WC predicts that RbKCa2Sb2 (space group P4mm, #99) has a computed direct gap Eg,dir of 1.613 eV.
N12 gives Zr2BC (space group Amm2, #38) an electronic density of states near the Fermi level (within about 0.2 eV) of 0.451 states/eV per atom and a Fermi-surface average of vF of 3.914 10⁵ m/s.
PET-OMat-S (machine-learned potential) predicts that BaSn2S3 (space group C2/c) has a K0 of 19 GPa.
N12 predicts that PdPt3Zn4 (space group P4/mmm, #123) has a ΔHf of -0.60 eV per atom.
r²SCAN predicts that NaSrZnBi (space group F-43m) has a directional harmonic mean hole mass ⟨1/mh*⟩⁻¹ of 0.203 m0.
r2SCAN+SOC predicts that Ir3Mg (space group Cmmm, #65) (at the lattice parameters of Ir3Zn) has an electronic density of states near the Fermi level (within about 0.2 eV) of 0.731 states/eV per atom and a Fermi-surface average of vF of 4.650 10⁵ m/s.
r2SCAN+D3(BJ) predicts that LaH2Br (space group R-3m) (remark: without LO-TO splitting) has a highest optical phonon frequency at Γ of 1094 cm⁻¹.
r²SCAN predicts that In3AlSb2As2 (space group Pmm2, #25) has a ΔHf of -0.32 eV per atom.
r²SCAN predicts that TaW5Li4 (space group Cmmm, #65) has a theoretical density of 11.72 g/cm³, a mean nearest-neighbour distance of 2.702 angstrom, an a-axis lattice constant of 4.512 angstrom, a lattice parameter b of 15.72 angstrom, a unit-cell parameter c of 4.507 angstrom and an average distance d_avg from Ta to the 8 nearest atoms of 2.684 angstrom.
HSE06 predicts that YAlO3 (space group Imma) (-3% uniaxial strain along [100]) has a computed direct gap Eg,dir of 6.010 eV.
SevenNet-0 (machine-learned potential) gives Ti2Pt2Ni2InAl (space group P-4m2) (+0.5% uniaxial strain along [001]) a strain energy of 0.045 meV atom⁻¹ and a stress along the uniaxial loading direction (positive for tension) of 0.197 GPa.
rev-vdW-DF2+U predicts that scandium vanadate (space group P2/c, #13) has a me* of 2.39 m0.
PBEsol predicts that AlB2-type titanium diboride (space group P6/mmm, #191) has a volume of 8.4 Å^3/atom. In experiments on it, the volume is 8.59 Å³/atom (diffraction).
r2SCAN0 predicts that GeSn2Te3 (space group P-3m1) has a computed bandgap energy of 0.90 eV.
PBEsol gives SrCuP (space group F-43m, #216) (remark: doubtful: the cell is unstable against strain in DFT) a c11 of 97.25 GPa, a c12 of 33.88 GPa and a c44 of -128.8 GPa.
PBEsol gives Ba2CdF6 (space group P-3m1, #164) (remark: without LO-TO splitting) a highest optical phonon frequency at Γ of 435 cm⁻¹.
PBEsol predicts that V5Si (space group R-3m) (on the lattice of Ti5Si) (remark: doubtful: a control may not isolate what it is meant to, or may not be quite as described; without LO-TO splitting) has a highest optical phonon frequency at Γ of 379 cm⁻¹.
r2SCAN+D3(BJ) gives HfZrSn2S8 (space group Cm, #8) a computed bandgap energy of 1.40 eV.
PBEsol predicts that TiNi5 (space group Cmmm) (-3% uniaxial strain along [001], other dimensions held) has a softest optical mode frequency at q = 0 (negative if unstable) of 184.0 cm⁻¹.
r²SCAN predicts that BaScNi2Si2 (space group P4mm, #99) has a c33 of 47.84 GPa, a c44 of 22.99 GPa, a ν_VRH of 0.253, a polycrystalline longitudinal elastic wave velocity vl of 4.226 km s⁻¹, a transverse acoustic velocity vT in polycrystalline form of 2.431 km s⁻¹ and a Debye temperature from elastic wave velocities of 294.3 K.
rMS-RPBEl gives MgSc3O (space group Pmmm, #47) an electronic density of states near the Fermi level (within about 0.2 eV) of 0.677 states/eV per atom.
r²SCAN predicts that TaRuCo (space group P63/mmc) (at 9 GPa) has a relative volume change of -2.980 %.
MEAM (force field) predicts that B1 aluminum nitride ((001) in-plane biaxial strain of +0.5%) has a volume of 8.6 Å^3/atom. In the lab, unstrained AlN (P63mc) shows a volume of 10.43 Å³/atom (diffraction).
LDA predicts that VCo (space group Pm-3m) has an electronic density of states near the Fermi level (within about 0.2 eV) of 1.573 states/eV per atom, a Fermi-surface average of vF of 2.405 10⁵ m/s, a spin polarisation near the Fermi level of 24.65 % and a largest on-site spin moment of 0.980 Bohr magnetons.
HSE06 predicts that CdHg2ZnTe4 (space group P-4m2, #115) has an a-axis lattice constant of 4.562 angstrom, a unit-cell parameter c of 12.94 angstrom, a theoretical density of 6.716 g/cm³ and a mean nearest-neighbour distance of 2.780 angstrom.
WC gives ordered W2.5Mo0.5Al (space group P-4m2, #115) an electronic density of states near the Fermi level (within about 0.2 eV) of 0.428 states/eV per atom.
revTPSS predicts that MgYScPt2 (space group I-4m2, #119) ((001) in-plane biaxial strain of +0.5%) has an electronic density of states near the Fermi level (within about 0.2 eV) of 0.716 states/eV per atom.
r²SCAN predicts that ordered PbSe0.8Te0.2 (space group R-3m, #166) (at p = 2 GPa) has a relative volume change of -3.667 %.
PBEsol predicts that MoNb4CN4 (space group P3m1, #156) has a volume of 10.6 Å^3/atom.
PBEsol gives Ba2LaFeO6 (space group Fm-3m, #225) (at the lattice parameters of Ba2ScFeO6) (remark: without LO-TO splitting) a highest optical phonon frequency at Γ of 878 cm⁻¹.
MACE-MPA-0 (machine-learned potential) gives BiSb3O8 (space group C2) a Hill shear modulus of 52.90 GPa, an isotropic Young's modulus in the Voigt–Reuss–Hill (VRH) scheme of 128.3 GPa, a maximum zone-centre vibrational frequency of the computational cell of 742.0 cm⁻¹, a ΔE_mix vs. C2/c BiO2 and C2/c SbO2 of -110.3 meV atom⁻¹, a ν_VRH of 0.213 and a polycrystalline longitudinal elastic wave velocity vl of 4.531 km s⁻¹.
HSE06 predicts that SrMg2N2 (space group P-3m1, #164) has a computed bandgap energy of 2.92 eV.